Compound & Space group & Case & Functional & Remark & Result & experimental value \\
\hline
BiZrO4 & No. 13 & - & r²SCAN & - & B_0 142 GPa & - \\
Ga17As7O42 & No. 1 & no spin & r2SCANh & - & density 5.18 g/cc & - \\
Ti3VC4 & No. 65 & - & GGA-PBEsol & - & formation enthalpy -0.82 eV/atom & - \\
In3Te4 & No. 166 & orbitals: In Te & r2SCAN+rVV10 & - & IP of the freestanding monolayer 5.09 eV; vacuum level difference across the freestanding monolayer 0.00 eV; calculated band gap increase from bulk to freestanding monolayer 0.00 eV; total magnetic moment per area of an isolated single layer 0 μB per nm²; layer exfoliation energy 18.3 meV Å⁻² & - \\
Ca8Y & No. 139 & - & r2SCAN+rVV10 & - & total magnetic moment per atom 0.00 Bohr magnetons per atom & - \\
PtIn6Ga2O8 & No. 225 & - & DD-r2SCANH with spin-orbit coupling & - & calculated band gap 1.74 eV & - \\
Be7CdSi8As4P12 & No. 1 & - & HSE & - & mean atomic volume 17.7 A^3/atom & - \\
Ba7Sr8SbO2(O2)15 & P1 & - & r2SCAN0 & - & formation enthalpy -1.95 eV/atom & - \\
SrMg4Sn2(110) surface & No. 136 & - & r²SCAN & - & surface energy γ 0.73 J/m2 & - \\
MgInF5 & C2/c & - & r²SCAN & - & density 4.25 g/cc; decomposition energy (negative if stable) 21 meV per atom; crystal binding energy relative to isolated atoms 4.44 eV/atom & - \\
Ca2GaSnN & P21/m & neutral N vacancy & r²SCAN & - & vacancy-induced change in total magnetic moment 0.00 Bohr magnetons & - \\
Sc4SbS3(10-12) surface & No. 194 & - & r2SCAN+rVV10 & - & E_vac − E_F 3.69 eV & - \\
zinc blende BAs & - & - & r²SCAN & - & calculated band gap 1.38 eV & band gap = 1.81 eV (cubic) \\
Ti5Nb2O14 & No. 136 & - & HSE & - & calculated band gap 0.08 eV & - \\
EuAuHg2(150) surface & No. 63 & - & r²SCAN & - & surface energy γ 0.56 J/m2 & - \\
spinel CdFe2O4 & Fd-3m & start: r²SCAN & spin-polarised G0W0@r2SCAN (with PBEsol+U's spin-orbit coupling added) & - & E_g (r²SCAN+G₀W₀+SOC) 2.83 eV; exchange splitting of the conduction band edge from G0W0 on top of r2SCAN including spin-orbit coupling 0.00 eV; onset of unoccupied d states measured from the conduction band bottom (G0W0+SOC, r2SCAN starting point) 0.00 eV & - \\
Zn2InPN4(120) surface & No. 31 & - & r2SCAN+rVV10 & - & surface energy γ 1.65 J/m2 & - \\
Sc5Ge2Sb2(100) surface & No. 64 & - & r²SCAN & - & surface energy γ 0.72 J/m2 & - \\
bcc V & - & no spin & r²SCAN & - & mean atomic volume 13.3 A^3/atom & V (Im-3m): volume = 13.73 Å³/atom (diffraction) \\
Sm3TaO4Br6 & No. 176 & - & G0W0@r2SCAN & 4f levels left out & calculated QP gap at the G0W0 level 4.98 eV & - \\
HgCd15Zn16Se32 & I-4m2 & - & HSEsol & - & calculated band gap 1.69 eV & - \\
ScHf3N & No. 31 & Pr as a dilute alloying solute & r²SCAN & - & enthalpy of solution of Pr 1.25 eV; Pr solution enthalpy at saturation 1.25 eV; Pr solute misfit volume ΔV 8.6 Å^3 & - \\
Ca2SeCl2 & No. 164 & - & r2SCAN+rVV10 & - & density 2.88 g/cc; decomposition energy (negative if stable) 19 meV per atom; crystal binding energy relative to isolated atoms 4.55 eV/atom & - \\
YFe4Ge2 & No. 58 & - & r²SCAN & - & equilibrium crystal shape (ECS) elongation 1.09; flatness of the Wulff polyhedron 1.02; surface area fraction of the dominant form on the equilibrium crystal shape 28 %; mean surface energy of the equilibrium morphology 1.70 J/m2; E_form (5 nm NP) -0.099 eV/atom; degree of sphericity of the equilibrium crystal habit 0.96 & - \\
Sc2TiO5 & Cmc21 & Cr on Ti's site & the study of a defect (r2SCAN, against HSE06's band edges) & - & defect formation enthalpy at mid-gap E_F under the growth conditions most favourable to the defect 0.69 eV & - \\
AgRu(SO4)2 & No. 12 & - & r²SCAN & - & density 4.37 g/cc; decomposition energy (negative if stable) -9 meV per atom; crystal binding energy relative to isolated atoms 4.31 eV/atom & - \\
Ca2In & Pnma & - & GGA-PBEsol & - & rigidity modulus 17 GPa; modulus of elasticity in tension 44 GPa & - \\
L12 Pt3Sn & No. 221 & - & r2SCAN+rVV10 & - & density 18.14 g/cc; crystal binding energy relative to isolated atoms 5.87 eV/atom; DOS at E_F 0.301 per eV per atom & - \\
PrIn2Bi & No. 123 & - & r²SCAN & - & B_0 54 GPa & - \\
ZrSnO3 & No. 148 & - & r2SCAN+rVV10 & - & mean atomic volume 17.3 A^3/atom & - \\
AgP15 & No. 2 & - & r2SCAN+rVV10 & - & B_0 31 GPa & - \\
Ag2MgGeO4 & No. 82 & - & r2SCAN+rVV10 & - & formation enthalpy -1.51 eV/atom & - \\